Simulation summary

beta-Y2Si2O7 (space group C2/m), Rh_Si center, substituted fraction x = 1/6 by r2SCAN+rVV10 → theoretical maximum bandgap in the neighbourhood of the Fermi energy 1.215 eV, theoretical gap between the highest occupied and lowest unoccupied levels 1.215 eV
Sr2BN2F (space group Pnma) by r2SCANh → theoretical maximum bandgap in the neighbourhood of the Fermi energy 3.712 eV, theoretical gap between the highest occupied and lowest unoccupied levels 3.712 eV
trigonal Mg2SiO4 (space group P-3m1), Ga_Si center, substituted fraction x = 1/6 by DFT-HSE06 → theoretical maximum bandgap in the neighbourhood of the Fermi energy 5.405 eV, theoretical gap between the highest occupied and lowest unoccupied levels 0.828 eV, net μ_spin per cell 1 μB, maximum local spin moment 0.298 μB [experiment: undoped Mg2SiO4 (forsterite, Pnma): band gap 8.7 eV (300 K, normal-incidence specular reflectance)]
CdHg2ZnTe4 (space group P-4m2), neutral Te vacancy (next to 2 Hg and 2 Zn), 32-atom cell by HSE03 → theoretical maximum bandgap in the neighbourhood of the Fermi energy 0.872 eV, theoretical gap between the highest occupied and lowest unoccupied levels 0.872 eV
AgZn2GaSe4 (space group Pm), Br substituting for Se (next to 1 Ga and 3 Zn), 1 in 16 by DFT-HSE06 → theoretical maximum bandgap in the neighbourhood of the Fermi energy 0.311 eV, theoretical gap between the highest occupied and lowest unoccupied levels 0.000 eV
wurtz-stannite MgCu2SiS4, W_Cu center, substituted fraction x = 1/8 by r2SCAN+rVV10 → theoretical maximum bandgap in the neighbourhood of the Fermi energy 0.650 eV, theoretical gap between the highest occupied and lowest unoccupied levels 0.562 eV [experiment: undoped MgCu2SiS4 (Pmn21): band gap 3.2 eV (powder, UV/Vis/NIR diffuse reflectance)]
triclinic Mo2RuSe4 (space group P-1), W_Mo center (site 1 of 2), substituted fraction x = 1/8 by DFT-HSE06 → theoretical maximum bandgap in the neighbourhood of the Fermi energy 0.970 eV, theoretical gap between the highest occupied and lowest unoccupied levels 0.970 eV [experiment: undoped Mo2RuSe4 (Chevrel phase, R-3): band gap 1.3 eV]
6H-ZnS, Hg_Zn center (site 1 of 3), substituted fraction x = 1/24 by DFT-PBEsol → theoretical maximum bandgap in the neighbourhood of the Fermi energy 1.866 eV, theoretical gap between the highest occupied and lowest unoccupied levels 1.866 eV [experiment: undoped ZnS (6H, P63mc): band gap 3.84 eV]
delta-SrSiO3, Fe_Si center (site 3 of 3), substituted fraction x = 1/6 by DFT-PBEsol (remark: doubtful) → theoretical maximum bandgap in the neighbourhood of the Fermi energy 1.250 eV
Cd6HgTe7 (space group R3m), neutral Te vacancy (site 3 of 7), 42-atom cell by DFT-HSE06 → theoretical maximum bandgap in the neighbourhood of the Fermi energy 1.072 eV, theoretical gap between the highest occupied and lowest unoccupied levels 1.072 eV
CdCoC2O6 (space group R-3), S substituting for O, 1 in 24 by DFT-r2SCAN → theoretical maximum bandgap in the neighbourhood of the Fermi energy 1.424 eV, theoretical gap between the highest occupied and lowest unoccupied levels 1.424 eV
KLi2As (space group Pmmn) by DFT-HSE06 → theoretical maximum bandgap in the neighbourhood of the Fermi energy 1.419 eV, theoretical gap between the highest occupied and lowest unoccupied levels 1.419 eV